{"compound": "SiNF", "space_group": "Pmn2_1", "method": "r²SCAN+rVV10", "bulk over shear modulus": 1.45, "longitudinal sound speed [km/s]": 7.22, "transverse sound speed [km/s]": 4.33, "mean sound speed [km/s]": 4.79, "Debye temperature [K]": 637, "minimum lattice thermal conductivity [W/(m K)]": 1.8}
{"compound": "C9H11FN2O3", "space_group": "P-1", "method": "r²SCAN+rVV10", "bulk over shear modulus": 2.19, "longitudinal sound speed [km/s]": 3.84, "transverse sound speed [km/s]": 2.04, "mean sound speed [km/s]": 2.28, "Debye temperature [K]": 333, "minimum lattice thermal conductivity [W/(m K)]": 1.1}
{"compound": "Pd4TiHf", "space_group": "C2/m", "method": "DFT-r2SCAN", "remark": "metallic, and in good metals electrons carry most of the heat", "bulk over shear modulus": 3.52, "longitudinal sound speed [km/s]": 4.60, "transverse sound speed [km/s]": 2.09, "mean sound speed [km/s]": 2.35, "Debye temperature [K]": 278, "minimum lattice thermal conductivity [W/(m K)]": 0.77}
{"compound": "PtCoMnNb", "space_group": "Pmmm", "method": "DFT-r2SCAN", "remark": "metallic, and in good metals electrons carry most of the heat", "bulk over shear modulus": 2.03, "longitudinal sound speed [km/s]": 5.15, "transverse sound speed [km/s]": 2.81, "mean sound speed [km/s]": 3.13, "Debye temperature [K]": 387, "minimum lattice thermal conductivity [W/(m K)]": 1.0}
{"compound": "ScPd2", "space_group": "C2/m", "method": "DFT-r2SCAN", "remark": "metallic, and in good metals electrons carry most of the heat", "bulk over shear modulus": 2.76, "longitudinal sound speed [km/s]": 4.92, "transverse sound speed [km/s]": 2.43, "mean sound speed [km/s]": 2.73, "Debye temperature [K]": 320, "minimum lattice thermal conductivity [W/(m K)]": 0.84}
{"compound": "VAgAl", "space_group": "P4/nmm", "method": "DFT-r2SCAN", "remark": "metallic, and in good metals electrons carry most of the heat", "bulk over shear modulus": 1.94, "longitudinal sound speed [km/s]": 5.72, "transverse sound speed [km/s]": 3.16, "mean sound speed [km/s]": 3.52, "Debye temperature [K]": 424, "minimum lattice thermal conductivity [W/(m K)]": 1.1}
{"compound": "CuCoZrSi2", "space_group": "I-4m2", "method": "DFT-r2SCAN", "remark": "metallic, and in good metals electrons carry most of the heat", "bulk over shear modulus": 1.68, "longitudinal sound speed [km/s]": 6.84, "transverse sound speed [km/s]": 3.94, "mean sound speed [km/s]": 4.38, "Debye temperature [K]": 543, "minimum lattice thermal conductivity [W/(m K)]": 1.4}
{"compound": "Sn7Co2Sr3", "space_group": "Cmmm", "method": "DFT-r2SCAN", "remark": "metallic, and in good metals electrons carry most of the heat", "bulk over shear modulus": 2.04, "longitudinal sound speed [km/s]": 3.74, "transverse sound speed [km/s]": 2.04, "mean sound speed [km/s]": 2.27, "Debye temperature [K]": 229, "minimum lattice thermal conductivity [W/(m K)]": 0.50}
{"compound": "BiAu5Ag", "space_group": "P4/mmm", "method": "DFT-r2SCAN", "remark": "metallic, and in good metals electrons carry most of the heat", "bulk over shear modulus": 5.88, "longitudinal sound speed [km/s]": 2.94, "transverse sound speed [km/s]": 1.09, "mean sound speed [km/s]": 1.24, "Debye temperature [K]": 135, "minimum lattice thermal conductivity [W/(m K)]": 0.38}
{"compound": "Zn2Au", "space_group": "Cmcm", "method": "DFT-r2SCAN", "remark": "metallic, and in good metals electrons carry most of the heat", "bulk over shear modulus": 3.25, "longitudinal sound speed [km/s]": 3.73, "transverse sound speed [km/s]": 1.74, "mean sound speed [km/s]": 1.96, "Debye temperature [K]": 236, "minimum lattice thermal conductivity [W/(m K)]": 0.66}
{"compound": "Li6Be3B4O12", "space_group": "P-1", "method": "DFT-r2SCAN", "bulk over shear modulus": 1.81, "longitudinal sound speed [km/s]": 8.63, "transverse sound speed [km/s]": 4.87, "mean sound speed [km/s]": 5.42, "Debye temperature [K]": 789, "minimum lattice thermal conductivity [W/(m K)]": 2.4}
{"compound": "Tl5Te3", "space_group": "I4/mcm", "method": "r²SCAN+rVV10", "remark": "metallic, and in good metals electrons carry most of the heat", "bulk over shear modulus": 2.20, "longitudinal sound speed [km/s]": 2.37, "transverse sound speed [km/s]": 1.26, "mean sound speed [km/s]": 1.41, "Debye temperature [K]": 132, "minimum lattice thermal conductivity [W/(m K)]": 0.27, "measured": "Debye temperature 96 K (calorimetric, specific heat between 1.8 and 4.2 K)"}
{"compound": "CuRh3Ca2", "space_group": "R-3m", "method": "DFT-r2SCAN", "remark": "metallic, and in good metals electrons carry most of the heat", "bulk over shear modulus": 2.49, "longitudinal sound speed [km/s]": 4.99, "transverse sound speed [km/s]": 2.55, "mean sound speed [km/s]": 2.86, "Debye temperature [K]": 329, "minimum lattice thermal conductivity [W/(m K)]": 0.84}
{"compound": "Li7Sn3", "space_group": "P21/m", "method": "DFT-r2SCAN", "remark": "metallic, and in good metals electrons carry most of the heat", "bulk over shear modulus": 1.25, "longitudinal sound speed [km/s]": 4.23, "transverse sound speed [km/s]": 2.64, "mean sound speed [km/s]": 2.90, "Debye temperature [K]": 329, "minimum lattice thermal conductivity [W/(m K)]": 0.76}
{"compound": "LaIr12B6", "space_group": "R-3m", "method": "DFT-r2SCAN", "remark": "metallic, and in good metals electrons carry most of the heat", "bulk over shear modulus": 3.63, "longitudinal sound speed [km/s]": 4.84, "transverse sound speed [km/s]": 2.17, "mean sound speed [km/s]": 2.45, "Debye temperature [K]": 310, "minimum lattice thermal conductivity [W/(m K)]": 0.92}
{"compound": "Cd5TeS4", "space_group": "R3m", "method": "r²SCAN+rVV10", "bulk over shear modulus": 3.74, "longitudinal sound speed [km/s]": 3.91, "transverse sound speed [km/s]": 1.74, "mean sound speed [km/s]": 1.96, "Debye temperature [K]": 195, "minimum lattice thermal conductivity [W/(m K)]": 0.46}